Computed values

Crystal  Space group  Case  Method  Remark  Result  observed
ScFeSi3  I4mm  -  r2SCAN meta-GGA  -  bulk modulus B 133 GPa  -
ZrBe2C2  P-3m1, trigonal  spin-orbit: if heavy  r2SCAN meta-GGA  -  r2SCAN resistivity of a square wire of width 8 nm at 300 K, including any spin-orbit correction 86.1 μΩ·cm  -
ordered Al2Ge0.5Si0.5As2  R3m, rhombohedral  -  HSE06 hybrid DFT  -  calculated E_g^dir 1.93 eV; mass per unit volume 3.72 g/cm3; energy above the convex hull of competing phases 33 meV per atom  -
HfNb12O29  I-4m2, tetragonal  wavelength: 633, thickness: 10  r²SCAN, from the optical spectrum  -  Drude plasma frequency 2.88 eV  -
ordered PbTe0.5Se0.5  R-3m, rhombohedral  temperature: 900, bands: hse06, carriers: electrons, doping: 19  AMSET without the carriers' screening of phonons (r²SCAN's bands fitted to HSE06's, with spin-orbit coupling)  -  Seebeck coefficient calculated with AMSET at 900 K and an electron concentration of 10¹⁹ cm⁻³ -200 μV/K; n-type PF_max at 900 K calculated with AMSET 17.8 μW/(cm K²); maximum n-type power factor along the best axis at 900 K (AMSET) 17.9 μW/(cm K²); thermoelectric power factor (PF) anisotropy ratio, best/worst axis, with electron doping optimised for the best axis (AMSET, T = 900 K) 1.0; zT_max (n-type, 900 K, assumed κ_lat) 0.64  -
Y2AlGe2  P4/mbm  -  r2SCAN meta-GGA  -  modulus of elasticity in shear 51 GPa; E-modulus 127 GPa  -
SmNbO4  C2/c  (010) surface  r2SCAN meta-GGA  -  surface energy 0.82 J m-2  -
K3Sr2P  P4/nmm, tetragonal  -  r2SCAN meta-GGA  -  ΔH_f -0.39 eV atom⁻¹  -
Cs2SnSiTe4  P21/c  -  r²SCAN+rVV10  -  bulk modulus B 14 GPa  -
GeAs2Te2  R-3m, rhombohedral  -  r²SCAN+rVV10  -  ΔH_f 0.07 eV atom⁻¹  -
cobalt(II) metavanadate  Pbcn, orthorhombic  -  r²SCAN+U  the magnetic order is undecided  magnetic moment 0.33 Bohr magnetons per atom  CoV2O6 (P-1): saturation moment per atom 0.3222 μB (powder, in a saturating field, 2 K, magnetisation isotherm)
ReO2  Pbcn  -  GGA-PBEsol  -  modulus of elasticity in shear 165 GPa; E-modulus 418 GPa  -
chalcopyrite ZnSnN2  I-42d  -  r2SCAN meta-GGA  -  volume 13.5 Å^3/atom  -
Cs2HgSiSe4  Fddd, orthorhombic  -  HSE06 hybrid DFT  -  calculated E_g^dir 2.78 eV  -
nitrogen oxide trifluoride  R3m, rhombohedral  -  the Bethe-Salpeter equation for an X-ray absorption spectrum (on r²SCAN's bands)  -  σ_abs at the first N K-edge XAS peak (BSE) 18.55 Mb  -
TlCu3S2  P-3m1, trigonal  -  r2SCAN meta-GGA  -  modulus of elasticity in shear 11 GPa; E-modulus 29 GPa  -